Simulation summary

[MACE-MPA-0 (machine-learned potential)] In2SeS, sheet (remark: without LO-TO splitting): highest zone-center phonon = 260 cm-1
[DFT (PBE)] TiN, +1.5% uniaxial strain along [111] (remark: without LO-TO splitting): highest zone-center phonon = 501 cm-1
[DFT (PBE)] hexagonal Na6AsBi [P-6m2] (remark: without LO-TO splitting): highest zone-center phonon = 199 cm-1
[MACE-MPA-0 (machine-learned potential)] trigonal HgTe [P3_221], at 1 GPa (remark: without LO-TO splitting): highest zone-center phonon = 164 cm-1 [lab value: HgTe (zinc blende, F-43m): highest zone-centre phonon 116 cm⁻¹ (film, 1.5 K, resonant Raman scattering)]
[PBE+D3(BJ)] tetragonal LiAlBr4 [P-4m2] (remark: without LO-TO splitting): highest zone-center phonon = 322 cm-1
[DFT (PBE)] InGa3N4 [Pm], +2% uniaxial strain along [010], other dimensions held (remark: without LO-TO splitting): highest zone-center phonon = 644 cm-1
[SevenNet-0 (machine-learned potential)] orthorhombic Sr2OBr2 [Cmmm] (remark: without LO-TO splitting): highest zone-center phonon = 363 cm-1
[r2SCAN meta-GGA] rock-salt PbTe [Fm-3m], -1.2% uniaxial strain along [001] (remark: without LO-TO splitting): highest zone-center phonon = 48 cm-1 [lab value: unstrained PbTe (rocksalt, Fm-3m): highest zone-centre phonon 25.81 cm⁻¹ (single crystal, 100 K, inelastic neutron scattering)]
[DFT (PBEsol)] cubic PtSi [Pm-3m], at 1.5 GPa (remark: without LO-TO splitting): highest zone-center phonon = 120 cm-1
[SevenNet-l3i5 (machine-learned potential)] orthorhombic Ca2BiNbO6 [Pmm2] (remark: without LO-TO splitting): highest zone-center phonon = 796 cm-1
[DFT-LDA] tetragonal NaAlS2 [I4_1/amd] (remark: without LO-TO splitting): highest zone-center phonon = 475 cm-1
[PBE+D3(BJ)] hexagonal SnMoS4 [P-6m2] (remark: without LO-TO splitting): highest zone-center phonon = 425 cm-1
[DFT (PBE)] zinc-blende AlP [F-43m] (remark: without LO-TO splitting): highest zone-center phonon = 426 cm-1 [lab value: zone-centre TO phonon 54.5 meV (zincblende)]
[EAM (force field)] tetragonal TiTaCo3Al3 [P-4m2] (remark: without LO-TO splitting): highest zone-center phonon = 329 cm-1
[MACE-MPA-0+D3(BJ) (machine-learned potential)] trigonal CdHgTe2 [P3m1], at 1 GPa (remark: without LO-TO splitting): highest zone-center phonon = 144 cm-1
[SevenNet-0 (machine-learned potential)] orthorhombic Pb3HfTi2O9 [Cmm2] (remark: without LO-TO splitting): highest zone-center phonon = 729 cm-1